Calculated properties

Formula	Symmetry	Theory	Remark	Result	measured
Hf2 Pt1 Si2	Immm	DFT (LDA)	-	E$_f$ -1.01 eV per atom	-
In2 Se4 Zn1	P-42m	optB88-vdW+U	-	wavenumber of the lowest-lying optical phonon at the Brillouin zone centre (negative if imaginary) 54.30 cm^-1	-
Ag1 O3 Ta1	R-3c	DFT-PBEsol	doubtful: two programs disagree under PBEsol	average lattice thermal conductivity at room temperature 4.364 W/m·K; lattice thermal conductivity perpendicular to the c axis at room temperature 4.237 W/m·K; c-axis κ$_{lat}$ at room temperature 4.618 W/m·K; orientation-averaged phonon thermal conductivity at room temperature for isotopically pure material 4.369 W/m·K	-
Mg1 S1 Sc2 Se1 Te2	P1	MACE-MPA-0 (machine-learned potential)	-	wavenumber of the lowest-lying optical phonon at the Brillouin zone centre (negative if imaginary) 46.59 cm^-1	-
half-Heusler NaCdAs	-	SOGGA	-	bulk modulus K 46 GPa	-
Al1 O6 Sb2 Sc1	R3m	r2SCAN+rVV10	-	average electron effective mass 0.50 mₑ	-
AuCdAlTe3	Cm	DFT (r2SCAN)	-	E$_f$ -0.40 eV per atom	-
La1 Mo1 O4	C2/c	hybrid DFT (HSE06)	doubtful	calculated bandgap 1.01 eV	-
delafossite AgAlO$_2$	R-3m	DFT (LDA)	-	average volume per atom 10.6 Å³ per atom	AgAlO2 (P63/mmc): volume = 11.09 Å³/atom (diffraction)
Fe3PbGe2	P-6m2	BEEF-vdW	-	E$_f$ 0.17 eV per atom	-
PtAu4	I4/m	DFT-PBEsol	-	wavenumber of the lowest-lying optical phonon at the Brillouin zone centre (negative if imaginary) 83.30 cm^-1	-
Ti2Cu	Fmmm	r2SCAN+SOC	-	DOS near E$_F$ (about ±0.4 eV) 0.642 states/eV per atom	-